When ordered CdTe0.5Se0.5 [P-4m2] (-4.5% biaxial strain parallel to (001), zero out-of-plane strain) is calculated with bond-order (force field), the lowest optical phonon at the zone centre (negative if imaginary) is 26.05 cm⁻¹.

We ran PBE on AgCu2HgLa4Sb8 [I-42m] (uniaxial [001] strain of -2%) and found that its volume is 26.1 Å³/atom.

We ran SevenNet-l3i5 (machine-learned potential) on Mn2NiSe4 [Fd-3m] and found that its lowest optical phonon at the zone centre (negative if imaginary) is 88.73 cm⁻¹.

When ordered In0.5Al0.5Sb [P-4m2] (-1% (110) biaxial strain) is calculated with PBEsol, the strain normal to the (110) plane is 1.031 %.

When CoFe [Pm-3m] is calculated with PBEsol, the density of states within about 0.2 eV of the Fermi level is 0.753 states/eV per atom, the spin polarisation near the Fermi level is -64.45 % and the largest spin moment on one atom is 2.675 μB. When it is measured, the ordered moment is 2.8 μB (for Fe, ordered alloy, approximate, neutron diffraction and magnetization).

We ran PBEsol on C40 Si2Ta [P6222] and found that its bulk modulus is 197 GPa. Experiment gives Si2Ta (P6222) a bulk modulus of 192.5 GPa (295 K, resonant ultrasound spectroscopy).

When MoTa6 [C2/m] (uniaxial [010] strain of +2%) is calculated with EAM (force field), the volume is 17.7 Å³/atom.

We ran PBE on ordered Sc0.5Ga0.5N [C2/m] (+1% (001) biaxial strain) and found that its energy relative to the unstrained cell is 2.076 meV/atom and its mean in-plane stress, positive in tension is 3.348 GPa.

We ran PBEsol on Ga5BP6 [Cm] and found that its volume is 18.4 Å³/atom.

We ran PBEsol on Li2O3Si [Cmc21] and found that its density is 2.534 g/cm³, its mean distance to the nearest neighbour is 1.726 Å, its lattice constant a is 9.391 Å, its lattice constant b is 5.382 Å, its lattice constant c is 4.666 Å and its mean distance from the Si site to its 4 nearest neighbours is 1.649 Å. Experiment gives it a density of 2.52 g/cm³ and a = 9.394, b = 5.404, c = 4.649 Å (298 K, diffraction, on the paper's own axes).

We ran PBE on α-PbO2-type O2Sn [Pbcn] and found that its density is 6.742 g/cm³, its mean distance to the nearest neighbour is 2.066 Å, its lattice constant a is 4.794 Å, its lattice constant b is 5.830 Å, its lattice constant c is 5.312 Å and its shortest distance from Sn to another atom is 2.066 Å. When O2Sn (Pbcn) is measured, a = 4.714, b = 5.727, c = 5.214 Å (powder, X-ray diffraction, on the paper's own axes). When O2Sn (phase not stated) is measured, the density is 6950 kg/m³ (tetragonal).

We ran PBEsol on cubic O3PbTi and found that its bulk modulus is 196 GPa. When O3PbTi (P4mm) is measured, the bulk modulus is 81.56 GPa.

We ran PBE+D3(BJ) on F3OV [P41] and found that its calculated smallest direct gap is 3.049 eV.

When Na2O3Se [P321] (+2.25% (0001) biaxial strain) is calculated with PBEsol, the volume is 14.7 Å³/atom. Experiment gives unstrained Na2O3Se (P21/c) a volume of 14.03 Å³/atom (293 K, diffraction).

We ran PBE on ordered Sn0.5Si0.5O2 [P2] (uniaxial [010] strain of +0.75%) and found that its volume is 15.5 Å³/atom.

We ran PBEsol on B6Ca [Pm-3m] (remark: doubtful: differences from other cells or methods may come from unequal k-meshes, smearings or other settings; without LO-TO splitting) and found that its top optical phonon is 1286 cm-1. When it is measured, the highest zone-centre phonon is 1279 cm⁻¹ (powder, Raman at ambient pressure).

We ran r²SCAN on ordered W0.5Mo0.5O3 [P4/mmm] (external pressure of 6 GPa) and found that its lattice constant a is 3.764 Å, its lattice constant c is 7.527 Å, its density is 5.852 g/cm³, its mean distance to the nearest neighbour is 1.881 Å, its shortest distance from W to its first shell of neighbours is 1.882 Å and its longest distance from W to its first shell of neighbours is 1.884 Å.

When O3SnZn [Pnma] is calculated with PBEsol, the calculated band gap is 1.28 eV. Measurements on O3SnZn (R-3) find an optical gap of 3.7 eV (at an unstated temperature, by optical absorption).

We ran optB86b-vdW on Al3Ga3O12W [R3] and found that its energy of formation is -2.50 eV/atom.

When Ga-I (uniaxial [010] strain of +2%) is calculated with PET-OMat-S (machine-learned potential), the energy relative to the unstrained cell is 1.716 meV/atom and the uniaxial stress, positive in tension is 1.351 GPa.

When a sheet of PtSe8Sn2Zr (+2.25% in-plane biaxial strain) is calculated with r²SCAN, the electron affinity is 5.60 eV.

When Ni3Zn [Pm-3m] is calculated with PBEsol (remark: without LO-TO splitting), the top optical phonon is 284 cm-1.

When VAsCl [Amm2] (-2.4% uniaxial strain along [001]) is calculated with LDA, the density of states within about 0.4 eV of the Fermi level is 0.801 states/eV per atom and the largest spin moment on one atom is 0.955 μB.

When O6RbScTi2 [I-42m] is calculated with PBEsol, the mean electron mass is 1.28 m_e.

When natrite (CNa2O3) is calculated with PW91, the calculated smallest direct gap is 4.201 eV.

We ran rSCAN on CuNi2Sn [Fm-3m] and found that its energy of formation is -0.12 eV/atom.

When a sheet of BiGeSbTe4 is calculated with MACE-MPA-0 (machine-learned potential), the energy of formation is -0.17 eV/atom.

When IMnO4 [Pnma] is calculated with PBE+U, the net moment is 0.67 μB/atom.

When Mg2LiGe [F-43m] is calculated with r²SCAN, the volume is 18.5 Å³/atom.

When GeBi2I2 [R-3m] (-2.4% biaxial strain in the (0001) plane) is calculated with PBE+D3(BJ), the volume is 32.5 Å³/atom.

We ran PBEsol on N4Sn3 [I-43d] and found that its volume is 14.6 Å³/atom.

We ran PBEsol on a sheet of As2Te3 (uniaxial ε = +0.75% along the shortest lattice translation) and found that its lattice constant a is 4.003 Å, its lattice constant b is 9.929 Å, its mean distance to the nearest neighbour is 2.715 Å, its height between the outermost atoms is 5.987 Å, its shortest distance from As to its first shell of neighbours is 2.636 Å and its longest distance from As to its first shell of neighbours is 2.927 Å.